Compound & Symmetry & System & Theory & Remark & Highest phonon wavenumber at q = 0 (without LO–TO splitting) [1/cm] & experimental value \\
\hline
Si3C & C2/m, #12 & (001)-plane biaxial strain: -0.75% & r²SCAN & without LO-TO splitting & 692 & - \\
B19 MoRh & - & +2.4% uniaxial strain parallel to [010] & HSE & without LO-TO splitting & 224 & - \\
Ba2SrCa7Zn2 & I4mm, #107 & lattice fixed to that of Ba2SrCa7Mg2 & r²SCAN & without LO-TO splitting & 173 & - \\
Nb6Mo & C2/m & - & MACE-MPA-0 (machine-learned potential) & without LO-TO splitting & 215 & - \\
C2F4 & P21/c & at 2 GPa & rVV10 & without LO-TO splitting & 1843 & - \\
Pt2NiCuAl2 & R3m, #160 & - & GGA-PBEsol & without LO-TO splitting & 326 & - \\
TaWMo2S8 & P3m1 & - & GFN1-xTB (tight binding) & doubtful: it relaxed to a cell whose proportions differ from the given one's by over 8%; without LO-TO splitting & 441 & - \\
Cs2ScLuS4 & P-3m1, #164 & - & GGA-PBEsol & without LO-TO splitting & 332 & - \\
Al5As3O3 & Pmm2, #25 & - & r²SCAN & without LO-TO splitting & 1090 & - \\
TiMo2Al9 & Fmmm, #69 & - & PET-OMat-S (machine-learned potential) & without LO-TO splitting & 400 & - \\
Ba2BiSbO6 & R-3 & at 2 GPa & GGA-PBEsol & without LO-TO splitting & 671 & - \\
FeGe2 & P4_2/mnm, #136 & - & GGA-PBEsol & without LO-TO splitting & 358 & - \\
Ti2MnFeRu4 & I4/mmm, #139 & - & PET-OMat-S (machine-learned potential) & without LO-TO splitting & 282 & - \\
Pt5SnP & P4/mmm, #123 & - & PET-OMat-S (machine-learned potential) & without LO-TO splitting & 327 & - \\
NbPtCu4 & F-43m, #216 & (110)-plane biaxial strain: +1.6% & r²SCAN & without LO-TO splitting & 369 & - \\
BaPtCu4 & P-6m2, #187 & - & PET-OMAD-S (machine-learned potential) & without LO-TO splitting & 224 & - \\
β-W & - & -0.5% uniaxial strain parallel to [110] & GGA-PBEsol & without LO-TO splitting & 256 & - \\
YZr2N3 & P-3m1, #164 & - & MACE-MPA-0 (machine-learned potential) & without LO-TO splitting & 464 & - \\
NaZnSO4F & C2/c, #15 & - & r²SCAN & without LO-TO splitting & 1144 & - \\
Al6P5As & C222, #21 & - & GFN1-xTB (tight binding) & without LO-TO splitting & 403 & - \\
MgGa2Se4 & Fd-3m & - & AM05 & without LO-TO splitting & 279 & - \\
Cd2Mg3ZnSe6 & P1, #1 & - & HSE & without LO-TO splitting & 293 & - \\
CoAg5 & Cmmm, #65 & - & r²SCAN & not the ground state; without LO-TO splitting & 175 & - \\
ZnCN2 & I-42d, #122 & external pressure of 4 GPa & GGA-PBEsol & without LO-TO splitting & 2122 & - \\
LaNb2Ru3 & P4/mmm & +0.8% biaxial strain in the (100) plane & r²SCAN & without LO-TO splitting & 265 & - \\
W5Ag & Cmmm & +2% biaxial strain in the (001) plane, other dimensions held & MACE-MPA-0 (machine-learned potential) & without LO-TO splitting & 146 & - \\
Sr3OS2 & P-3m1, #164 & - & LDA & without LO-TO splitting & 343 & - \\
ZnSe & - & - & r²SCAN+D3(BJ) & without LO-TO splitting & 210 & highest zone-centre phonon = 205 cm⁻¹ (zinc blende, powder, 300 K, Raman scattering) \\
GeSi5N8 & F-43m, #216 & +0.8% uniaxial strain parallel to [111] & r²SCAN & without LO-TO splitting & 980 & - \\
CaCuPtSi2 & I-4m2 & - & MACE-MPA-0 (machine-learned potential) & without LO-TO splitting & 369 & - \\
HfPb2SiO8 & I-4m2, #119 & - & GGA-PBEsol & without LO-TO splitting & 918 & - \\
Ge4SSeTe2 & R3m & at 3 GPa & GGA-PBEsol & without LO-TO splitting & 230 & - \\